Simulation summary

DFT-HSE06 predicts that WZ indium arsenide (under uniaxial strain of +1.6% in the [0001] direction) has a calculated smallest direct gap of 0.328 eV. In the lab, InAs (wurtzite, P63mc) shows a band gap of 0.44 eV (nanostructure, 300 K, polarized photocurrent spectroscopy).